Computed values

tungsten hemicarbide in Pbcn, (010) slab, 9.1 Å film | GGA-PBEsol | average DOS within approximately ±0.2 eV of the Fermi level 0.553 states/eV per atom
rhombohedral elemental bismuth | SevenNet-0 (machine-learned potential) | average volume per atom 35.9 Å^3/atom [experiment: volume 35.39 Å³/atom (diffraction)]